Calculated properties

cubic Bi₁₃O₂₀ (I23, No. 197) | HSE06 | theoretical band gap Eg 1.51 eV
orthorhombic GeO₂ (Fddd, No. 70) | HSE06 | theoretical band gap Eg 5.32 eV [measured: GeO2 (rutile, P42/mnm): band gap = 4.6 eV (single crystal, spectroscopic ellipsometry)]
rhombohedral Zr₂Fe₃Ni (R3̄m, No. 166) | r2SCAN | theoretical band gap Eg 0.00 eV
In2SiSe4 (I222) | DD-r²SCANH with spin-orbit coupling | theoretical band gap Eg 2.25 eV
cubic LiLaPd₆B (F4̄3m, No. 216) | PBEsol | theoretical band gap Eg 0.00 eV
monoclinic RbSbS₃ (P2₁, No. 4) | HSE06 | theoretical band gap Eg 2.49 eV
rhombohedral Ca₂AlNbO₆ (R3̄, No. 148) | G0W0 with spin-orbit coupling | theoretical band gap Eg 5.64 eV
hexagonal Sr₃AgAsTe₂ (P6₃/mmc, No. 194) | DD-RSH-CAM with spin-orbit coupling | theoretical band gap Eg 1.41 eV